First-principles data

MgZn2SSe2 (Imm2) was studied in GGA-PBEsol, where its calculated band gap equals 1.69 eV.
Within GGA-PBEsol, YZrAs (P4/nmm) is found to have a calculated band gap of 0.00 eV.
Within HSE12s, Ta2C (P-31m) is found to have a calculated band gap of 0.00 eV. As measured, Ta2C (hexagonal) has a band gap of 0 eV (metallic, no gap).
Within WC, Si (Ia-3) (biaxial ε_∥ = +1%, (111) plane) is found to have a calculated band gap of 0.00 eV. Measurements on unstrained Si (Ia-3) find a band gap of 0.03 eV (far-infrared transmission).
Within SCAN+rVV10, Al6GaP3As4 (R3m) is found to have a calculated band gap of 1.44 eV.
Fe7Al2 (P-3m1) was studied in r2SCAN-L, where its calculated band gap equals 0.00 eV.
Within HSE, SrCa2NSb (P4/mmm) is found to have a calculated band gap of 0.95 eV.
Within GGA-PBEsol, Ni4AuSn3 (P4/mmm) is found to have a calculated band gap of 0.00 eV.
Hf4N (Cmmm) was studied in HSE, where its calculated band gap equals 0.00 eV.
Ge3N4 (P31c) was studied in HSEsol, where its calculated band gap equals 3.78 eV.
Within rVV10, Ca2SnGeCl8 (P-1) is found to have a calculated band gap of 2.77 eV.
ordered AlAs0.4P0.6 (R3m) (biaxial ε_∥ = -0.75%, (0001) plane) was studied in HSE, where its calculated band gap equals 1.87 eV.